formula; space group; case; experiment; theory; remark; result
trigonal TeS2; P-3m1; -; -; DFT (LDA); doubtful: the gap is so narrow that the bands may be crossed or inverted; calculated minimum direct energy gap 0.342 eV
TlSiS3; P-31m; -; -; PET-OMat-S+D3(BJ) (machine-learned potential); -; ΔH_f -0.44 eV atom⁻¹
MoNAs; C2/m; -; -; DFT-HSE06; -; calculated band gap 0.00 eV
TiNBr; R-3m; -3% uniaxial strain along [11-20]; unstrained TiNBr (Pmmn): volume = 18.26 Å³/atom (diffraction); rVV10; -; cell volume per atom 16.4 Å³/atom
trigonal Hg4Zn2S3Se3; P3m1; under biaxial strain of -0.75% in the (0001) plane; -; Stillinger-Weber (force field); -; "E_strain 1.005 meV/atom; half-trace of the in-plane stress tensor (compression negative) -0.864 GPa"
AgHg2AlTe4; I-42m; -; -; DFT-PBEsol; -; "lowest q = 0 optical phonon frequency ν_opt (minus sign if imaginary) 25.32 1/cm; mean κ_lat (T = 300 K) 1.251 W m⁻¹ K⁻¹; basal-plane (⊥ c) lattice thermal conductivity at T = 300 K 1.359 W m⁻¹ K⁻¹; lattice thermal conductivity parallel to c (300 K) 1.035 W m⁻¹ K⁻¹; direction-averaged lattice contribution to the thermal conductivity at 300 K with every element isotopically pure 1.254 W m⁻¹ K⁻¹"
AuO2F6; P-1; at 4 GPa; -; B3LYP; -; calculated band gap 2.53 eV
trigonal ZrSn2O6; P-31m; -; -; rigid-ion Morse (force field); -; B_0 223 GPa
monoclinic C2BiO3; C2/m; -; -; rVV10; -; calculated minimum direct energy gap 2.371 eV
Mg3Zn2O5; I4/mmm; at 3 GPa; -; PET-OMat-S (machine-learned potential); -; cell volume per atom 9.7 Å³/atom
Ag3NbSeTe3; R3m; -; -; r2SCAN+D3(BJ); -; hole effective mass (harmonic mean over directions) 0.392 m_0
trigonal InGa3P2Sb2; P3m1; under biaxial strain of +1.5% in the (0001) plane; -; DFT-PBEsol; -; lowest q = 0 optical phonon frequency ν_opt (minus sign if imaginary) 36.67 1/cm